First-principles data

When rhombohedral Ba4O3(O2) (#166) is calculated with r2SCAN, the E_form is -2.38 eV/atom. When orthorhombic Ta28HgTe4Se4 (#63) is calculated with r²SCAN+rVV10, the E_form is -0.26 eV/atom. When monoclinic ZnInO(PO4) (#15) is calculated with r²SCAN+rVV10, the E_form is -2.11 eV/atom. We ran r2SCAN on orthorhombic InHf3N5 (#63) and found that its E_form is -1.40 eV/atom. We ran r2SCAN on triclinic LiZn6NbMo16O56 (#1) and found that its E_form is -2.01 eV/atom. We ran r2SCAN on Ca2MgWO6 (P21/c) and found that its E_form is -3.03 eV/atom. We ran r²SCAN+rVV10 on rhombohedral Cu5Sn6Sb2 (#166) and found that its E_form is 0.04 eV/atom. When triclinic PbFe7(SO4)8(OH)7·H2O (#1) is calculated with r²SCAN+U+rVV10, the E_form is -1.50 eV/atom. We ran HSE06 on ZnAu2GeO4 (I-42d) and found that its E_form is -0.95 eV/atom. When tetragonal CaY4N4 (#87) is calculated with r2SCAN, the E_form is -1.64 eV/atom. When trigonal Sc3Zr6Hg4B16 (#164) is calculated with r2SCAN, the E_form is -0.87 eV/atom. We ran r2SCAN on tetragonal Nb4MoGe5Sb5 (#129) and found that its E_form is -0.29 eV/atom. We ran r²SCAN+rVV10 on HgBeO2 (P21) and found that its E_form is -1.66 eV/atom. When monoclinic TaAsO4 (#14) is calculated with r2SCAN, the E_form is -2.33 eV/atom. When orthorhombic Ta2NiSe5 (#63) is calculated with r²SCAN+rVV10, the E_form is -0.83 eV/atom. We ran r2SCAN on orthorhombic Ti5Si4 (#62) and found that its E_form is -0.81 eV/atom. Experimentally, Ti5Si4 (P41212) has a formation enthalpy of -707 kJ/mol (direct reaction calorimetry). We ran r²SCANh on triclinic La4OsMo5O24 (#1) and found that its E_form is -2.57 eV/atom. We ran r²SCAN+rVV10 on triclinic (As2H4)(H2S)6(As4S4)4 (#2) and found that its E_form is -0.13 eV/atom. We ran r²SCAN+rVV10 on Li2Ge(OH)6 (P-3) and found that its E_form is -1.51 eV/atom. We ran r2SCAN on tetragonal La2AlO3N (#107) and found that its E_form is -3.05 eV/atom. When orthorhombic Mo3Ni11C2 (#65) is calculated with r2SCAN, the E_form is 0.13 eV/atom. We ran r²SCAN+rVV10 on orthorhombic RbHgI3 (#62) and found that its E_form is -0.89 eV/atom. When monoclinic Hf3Zr2Ti2N8 (#12) is calculated with r2SCAN, the E_form is -1.87 eV/atom. When cubic Sc32N31 (#221) (no spin) is calculated with r2SCAN, the E_form is -2.15 eV/atom. When rhombohedral Ti5Au4C4 (#166) is calculated with r2SCAN, the E_form is -0.72 eV/atom. When Sc3ZrRh4SbTe3 (P-43m) is calculated with r2SCAN, the E_form is -1.17 eV/atom. When KPtGa4Ge2 (P4/mmm) is calculated with r²SCAN+rVV10, the E_form is -0.33 eV/atom. When AgInS2 (R-3m) is calculated with r2SCAN, the E_form is -0.53 eV/atom. We ran r2SCAN on orthorhombic LaBC7 (#63) and found that its E_form is -0.14 eV/atom. We ran r²SCANh on TlSr7Ag8SiO4(AsO4)7 (Cm) and found that its E_form is -1.78 eV/atom. When Mg2RuAl (P4mm) is calculated with r2SCAN, the E_form is -0.27 eV/atom. We ran r²SCAN+rVV10 on orthorhombic SrCaZnBi2 (#36) and found that its E_form is -0.85 eV/atom.